Calculated properties

Compound	Space group	System	Theory	Remark	Result	expt.
GaInS₂	R3m, rhombohedral	+2% biaxial strain parallel to (0001)	LDA	-	atomic volume 23.2 Å³ per atom	-
GaAlSb2	R3m	+1.2% biaxial strain in the (0001) plane	PET-OMAD-S (machine-learned potential)	-	wavenumber of the lowest-lying optical phonon at the Brillouin zone centre (negative if imaginary) 48.78 cm⁻¹	-
AlBr₂Cl₂Cu	Cm, monoclinic	uniaxially strained by +2% along [010]	LDA	-	strain energy 2.148 meV atom⁻¹; uniaxial tensile stress (negative in compression) 1.552 GPa	-
S₂Se₂SiSn	-	sheet	PBEsol	doubtful	conduction band minimum below the vacuum level 5.57 eV	-
InS	-	sheet, biaxially strained in plane by -1%	PBE	-	harmonic average of the effective mass of holes over crystal directions 0.601 mₑ	-
cubic GeTe	-	-	r²SCAN	-	theoretical energy band gap 0.17 eV	GeTe (R3m): optical gap = 0.8 eV (crystalline, approximate absorption edge, probably Burstein-shifted above the true gap)
Cd3SeTe2	I-4m2	-1.2% uniaxial strain along [100]	PET-OMAD-S (machine-learned potential)	-	strain energy 0.598 meV atom⁻¹; uniaxial tensile stress (negative in compression) -0.501 GPa	-
MoSe₄Te₄W₃	P3m1, trigonal	-	rev-vdW-DF2	-	formation energy from the elements -0.32 eV atom⁻¹	-
Ga₂STe	P4/mmm, tetragonal	P = 4 GPa	PBE	-	density of electronic states g(E) within roughly 0.2 eV on either side of the Fermi level 0.302 states/eV per atom; average electron speed at the Fermi level 9.689 10⁵ m/s	-
MoNaO₂	R3̄m, rhombohedral	+2.4% biaxial strain parallel to (0001)	PBEsol	-	density of electronic states g(E) within roughly 0.2 eV on either side of the Fermi level 0.303 states/eV per atom; average electron speed at the Fermi level 5.996 10⁵ m/s; strain energy 12.52 meV atom⁻¹; mean in-plane normal stress in the tension-positive convention 8.053 GPa	-
alpha-N₄Si₃	-	-	PBEsol	-	lattice constant a 7.774 Å; cell length c 5.635 Å; theoretical density 3.160 g cm⁻³; average nearest-neighbor distance ⟨dNN⟩ 1.732 Å; smallest first-neighbour distance of nitrogen 1.726 Å; first-shell N bond distance (max.) 1.753 Å	a = 7.753, c = 5.618 Å (α, X-ray diffraction), density = 3.2 g/cm³ (α, ceramic, hot pressed)
rock-salt HfN	Fm3̄m, cubic	-	LDA	-	bulk elastic modulus 310 GPa	bulk modulus = 260 GPa
Cu₂In₂S₃Se	C2, monoclinic	-	PBEsol	without LO-TO splitting	highest Γ-point phonon frequency 311 cm⁻¹	-
CSi	P6̄m2, hexagonal	-	PET-OMat-S (machine-learned potential)	-	relative energy E_rel vs. the P63mc (form 1) polymorph 1315 meV atom⁻¹	-
Mo₂Si₆W	C222, orthorhombic	-4.5% [010] uniaxial strain, lateral dimensions fixed	HSE06	-	theoretical energy band gap 0.45 eV	-
GeHfO₈Sn₂	Cmm2, orthorhombic	uniaxially strained by -1.5% along [100]	MACE-MPA-0 (machine-learned potential)	-	atomic volume 11.7 Å³ per atom	-
P₄S₅Se	Cm, monoclinic	-	PBE+D3(BJ)	doubtful	wavenumber of the lowest-lying optical phonon at the Brillouin zone centre (negative if imaginary) 42.23 cm⁻¹	-
rhombohedral BaO₃Ti	-	-	r2SCANh	-	theoretical lowest direct band-gap energy E_dir 4.189 eV	BaO3Ti (tetragonal, P4mm): smallest direct gap = 3.05 eV (single crystal, 298 K, from k^2 extrapolation, optical absorption edge)
AlN₃Y₂	C2/m, monoclinic	-	r²SCAN	-	harmonic average of the effective mass of holes over crystal directions 0.376 mₑ	-
CoFeNiPd	Pmmm, orthorhombic	-	PBE	-	density of electronic states g(E) within roughly 0.2 eV on either side of the Fermi level 0.734 states/eV per atom; average electron speed at the Fermi level 3.551 10⁵ m/s; spin polarization P close to the Fermi level -60.27 %; maximum local spin moment 2.940 μB	-
F₃InNi	Pm3̄m, cubic	-	PBE+U	-	magnetic moment 0.00 μB/atom	-
Sn3C2Ge	P3m1	-	PET-OMAD-S (machine-learned potential)	-	elastic tensor component C44 37.65 GPa	-
Al₂LaO₆Y	Imm2, orthorhombic	-	SevenNet-0 (machine-learned potential)	-	atomic volume 10.8 Å³ per atom	-
Ga5P2Bi3	Imm2	-3% biaxial strain in the (100) plane	PBE	doubtful: the k-mesh, or the interpolation on it, may be too coarse	density of electronic states g(E) within roughly 0.2 eV on either side of the Fermi level 0.071 states/eV per atom	-